Task: estimate the r2SCAN result for Ba2CuO2Br (R-3m).
Answer: volume per atom 26.1 Å^3/atom
In experiments on it, the volume is 25.94 Å³/atom (diffraction).

Q: What does r2SCAN give for UCoSn (No. 189)?
A: The volume per atom is 19.6 Å^3/atom.